DFT results

[r2SCAN meta-GGA] FeSi2 (space group Fm-3m), -0.5% biaxial strain in the (111) plane: lowest zone-center optical phonon frequency (negative if imaginary) = 307.8 cm^-1
[r2SCAN meta-GGA] TiPtAl (space group P6_3/mmc), +1.2% uniaxial strain along [11-20]: lowest zone-center optical phonon frequency (negative if imaginary) = 87.48 cm^-1
[HSE06 hybrid DFT] In2Ge2S7 (space group Fd-3m): lowest zone-center optical phonon frequency (negative if imaginary) = -66.43 cm^-1
[MACE-MPA-0 (machine-learned potential)] B20 CoSi, +3% uniaxial strain along [111]: lowest zone-center optical phonon frequency (negative if imaginary) = 163.2 cm^-1
[DFT (PBEsol)] CsYHgF6 (space group P312): lowest zone-center optical phonon frequency (negative if imaginary) = 50.61 cm^-1, average electronic part of the relative permittivity = 2.207, n∞ (orientational average) = 1.486, birefringence Δn (ne − no) = -0.085
[DFT (PBEsol)] rocksalt TiC, +2% uniaxial strain along [111]: lowest zone-center optical phonon frequency (negative if imaginary) = 522.0 cm^-1
[rVV10] graphite (C) (space group P6_3/mmc): lowest zone-center optical phonon frequency (negative if imaginary) = 55.30 cm^-1
[MACE-MPA-0+D3(BJ) (machine-learned potential)] Sn2TiS2Se4 (space group P-3m1), +3% biaxial strain in the (0001) plane: lowest zone-center optical phonon frequency (negative if imaginary) = 15.85 cm^-1
[r2SCAN meta-GGA] Ta2O5 (space group Cmmm), +1.2% shear strain between [100] and [010]: lowest zone-center optical phonon frequency (negative if imaginary) = -32.10 cm^-1
[DFT (PBEsol)] rocksalt TaC (space group Fm-3m), -1.5% biaxial strain in the (110) plane, other dimensions held: lowest zone-center optical phonon frequency (negative if imaginary) = 584.8 cm^-1
[HSE06 hybrid DFT] NaIH6 (space group R-3m): lowest zone-center optical phonon frequency (negative if imaginary) = 66.18 cm^-1
[DFT (PBEsol)] Hf4CN3 (space group Amm2): lowest zone-center optical phonon frequency (negative if imaginary) = 84.44 cm^-1, electron-phonon coupling constant λ = 1.130, electron mean free path (EMFP) at 300 K = 1.629 nm
[HSE06 hybrid DFT] B2 RuAl (space group Pm-3m), -4.5% uniaxial strain along [111]: lowest zone-center optical phonon frequency (negative if imaginary) = 302.0 cm^-1
[DFT (PBEsol)] ScInN2 (space group R3m), -0.5% biaxial strain in the (0001) plane: lowest zone-center optical phonon frequency (negative if imaginary) = 104.1 cm^-1, average lattice thermal conductivity at 300 K = 60.94 W/m·K, lattice thermal conductivity perpendicular to the c axis at 300 K = 72.95 W/m·K, c-axis lattice thermal conductivity at 300 K = 36.92 W/m·K, orientation-averaged phonon thermal conductivity at 300 K for isotopically pure material = 61.24 W/m·K
[HSE06 hybrid DFT] MgCdSe2 (space group P-4m2): lowest zone-center optical phonon frequency (negative if imaginary) = 43.06 cm^-1
[MACE-MPA-0 (machine-learned potential)] Ti3In2Al (space group P4/mmm): lowest zone-center optical phonon frequency (negative if imaginary) = 73.34 cm^-1
[PET-OMat-S (machine-learned potential)] Y2CuAu (space group Fm-3m): lowest zone-center optical phonon frequency (negative if imaginary) = 56.79 cm^-1
[HISS] CdIr2Sn2 (space group P-3m1), +1% biaxial strain in the (0001) plane: lowest zone-center optical phonon frequency (negative if imaginary) = 76.76 cm^-1
[PET-MAD-S 1.6 (machine-learned potential)] Cd2Zn3O5 (space group Cm): lowest zone-center optical phonon frequency (negative if imaginary) = 58.27 cm^-1
[r2SCAN+D4] Cu2GaBS4 (space group I-4): lowest zone-center optical phonon frequency (negative if imaginary) = 89.52 cm^-1, average electronic part of the relative permittivity = 7.515, n∞ (orientational average) = 2.741, birefringence Δn (ne − no) = -0.013
[DFT (PBEsol)] ScTiRu (space group P-62m): lowest zone-center optical phonon frequency (negative if imaginary) = 84.32 cm^-1
[HSE06 hybrid DFT] Mn2GaSi (space group P4/mmm), on the lattice of Mn2AlSi (remark: doubtful: the cells may be in different spin or electronic states, so their differences needn't come from the stated change): lowest zone-center optical phonon frequency (negative if imaginary) = 19.68 cm^-1
[MACE-MPA-0 (machine-learned potential)] HgZnS2 (space group R3m): lowest zone-center optical phonon frequency (negative if imaginary) = 23.39 cm^-1
[HSE06 hybrid DFT] Nb3W2 (space group R-3m): lowest zone-center optical phonon frequency (negative if imaginary) = 147.2 cm^-1
[PET-OMat-S (machine-learned potential)] ordered MgS0.5Te0.5 (space group P3m1), -3% uniaxial strain along [0001], other dimensions held: lowest zone-center optical phonon frequency (negative if imaginary) = 27.74 cm^-1
[MACE-MPA-0 (machine-learned potential)] ScRuRh2B (space group P4/mmm): lowest zone-center optical phonon frequency (negative if imaginary) = 109.2 cm^-1
[DFT (PBEsol)] CdZn5Se6 (space group P-4m2): lowest zone-center optical phonon frequency (negative if imaginary) = 37.84 cm^-1, average lattice thermal conductivity at 300 K = 8.223 W/m·K, lattice thermal conductivity perpendicular to the c axis at 300 K = 9.141 W/m·K, c-axis lattice thermal conductivity at 300 K = 6.387 W/m·K, orientation-averaged phonon thermal conductivity at 300 K for isotopically pure material = 8.469 W/m·K [lab value: CdZn5Se6 (alloy, F-43m): thermal conductivity 3.946 W/(m K) (295 K, photopyroelectric diffusivity and effusivity)]
[DFT (PBEsol)] Na2BaSiS4 (space group I-42m): lowest zone-center optical phonon frequency (negative if imaginary) = 75.59 cm^-1, average electronic part of the relative permittivity = 4.411, n∞ (orientational average) = 2.100, birefringence Δn (ne − no) = 0.067
[PET-OMat-S (machine-learned potential)] Sr2OS (space group R-3m): lowest zone-center optical phonon frequency (negative if imaginary) = 95.03 cm^-1, average lattice thermal conductivity at 300 K = 2.356 W/m·K, lattice thermal conductivity perpendicular to the c axis at 300 K = 2.127 W/m·K, c-axis lattice thermal conductivity at 300 K = 2.812 W/m·K, orientation-averaged phonon thermal conductivity at 300 K for isotopically pure material = 2.360 W/m·K
[r2SCAN meta-GGA] L12 Pt3Al, -2.4% biaxial strain in the (001) plane: lowest zone-center optical phonon frequency (negative if imaginary) = 101.4 cm^-1
[r2SCAN meta-GGA] HfZr5Rh4Cu2 (space group I4mm): lowest zone-center optical phonon frequency (negative if imaginary) = 41.77 cm^-1
[PET-OMat-S (machine-learned potential)] AcInSe2 (space group R-3m): lowest zone-center optical phonon frequency (negative if imaginary) = 37.93 cm^-1